First-principles data

DFT-HSE06 predicts that monoclinic Pb4O2SBr2 in C2/m, #12 has a computed minimum direct band gap of 2.482 eV. HSEsol gives a (1 0 0)-oriented orthorhombic Cu2GeSe3 surface in Cmc2_1, #36 (d_slab = 5.8 Å) a computed minimum direct band gap of 1.983 eV. In the lab, bulk Cu2GeSe3 (Imm2) shows a band gap of 0.78 eV. DFT-HSE06 gives the (11-20) surface of Mg4SeTe3 in R3m (6.7 Å film) a computed minimum direct band gap of 3.164 eV. DFT (LDA) gives a (1 0 0)-oriented monoclinic CdSbP surface in C2, #5 (d_slab = 8.8 Å) a computed minimum direct band gap of 0.742 eV. GW (G₀W₀@r2SCAN) gives the (010) surface of AuGaS2 in Cc (4.2 Å film) a computed minimum direct band gap of 3.770 eV. BEEF-vdW predicts that the (010) surface of Cu2CdGeSSe3 in Cm (8.0 Å film) has a computed minimum direct band gap of 1.025 eV. HSE03 gives a (1 0 0)-oriented orthorhombic TlIn4I5 surface in Immm, #71 (d_slab = 7.2 Å) a computed minimum direct band gap of 1.617 eV. DFT-HSE06 predicts that a (1 0 0)-oriented monoclinic K2Sn3Te5 surface in C2/m, #12 (d_slab = 20.4 Å) (remark: doubtful) has a computed minimum direct band gap of 0.616 eV. DFT-PBEsol predicts that a (0 0 1)-oriented monoclinic MgRuO4 surface in P2_1/c, #14 (d_slab = 5.0 Å) has a computed minimum direct band gap of 0.243 eV. DFT-HSE06 predicts that a (1 1 0)-oriented monoclinic Sb6S2Te7 surface in C2/m, #12 (d_slab = 8.2 Å) has a computed minimum direct band gap of 1.107 eV. DFT (LDA) gives monoclinic AgBi2Se3Cl in P2_1/m, #11 a computed minimum direct band gap of 0.964 eV. DFT-HSE06 gives a sheet of rhombohedral Sn2PtSe6 in R-3, #148 (N = 2 layers) a computed minimum direct band gap of 1.967 eV and a direction-averaged hole mass mh (harmonic mean) of 1.445 m_e. DFT-HSE06 gives a (11-20)-oriented trigonal RbLiSnCl6 surface in P312, #149 (d_slab = 9.7 Å) a computed minimum direct band gap of 2.762 eV. HSE12s predicts that a sheet of monoclinic Pb5S2I6 in C2/m, #12 (1-layer) has a computed minimum direct band gap of 3.014 eV and a direction-averaged hole mass mh (harmonic mean) of 1.622 m_e. When bulk Pb5S2I6 (C2/m) is measured, the optical gap is 2.0 eV (approximate value, reflection spectra). SG4 predicts that the (010) surface of Zr2NiS4 in Cm (5.5 Å film) has a computed minimum direct band gap of 0.195 eV. HSEsol gives a (0 1 0)-oriented monoclinic KBr2 surface in C2/m, #12 (d_slab = 9.8 Å) a computed minimum direct band gap of 3.287 eV. HISS predicts that a (1 0 0)-oriented orthorhombic Mg2Cd3S3Se2 surface in Imm2, #44 (d_slab = 4.2 Å) has a computed minimum direct band gap of 3.482 eV. HSEsol gives a sheet of YFBr2 in Immm (1 layer) a computed minimum direct band gap of 5.237 eV. DFT-HSE06 gives a (0 0 1)-oriented tetragonal ordered SrSe0.8Te0.2 surface in I4/m, #87 (d_slab = 6.3 Å) a computed minimum direct band gap of 3.275 eV. DFT-HSE06 predicts that rhombohedral LiMgH3 in R-3, #148 has a computed minimum direct band gap of 5.249 eV. DFT-r2SCAN predicts that a (1 0 0)-oriented tetragonal Sr2Zr2Sb2OF2 surface in I4/mmm, #139 (d_slab = 4.3 Å) (remark: doubtful: the gap is so narrow that the bands may be crossed or inverted) has a computed minimum direct band gap of 0.064 eV. DFT-r2SCAN predicts that a (11-20)-oriented hexagonal SrAs surface in P-6m2, #187 (d_slab = 12.0 Å) (remark: doubtful: the gap is so narrow that the bands may be crossed or inverted) has a computed minimum direct band gap of 0.064 eV. DFT-HSE06 predicts that a (11-20)-oriented hexagonal LiBaP surface in P6_3/mmc, #194 (d_slab = 6.7 Å) has a computed minimum direct band gap of 0.885 eV. vdW-DF-cx gives a (11-20)-oriented hexagonal LiBC surface in P6_3/mmc, #194 (d_slab = 6.9 Å) a computed minimum direct band gap of 1.129 eV.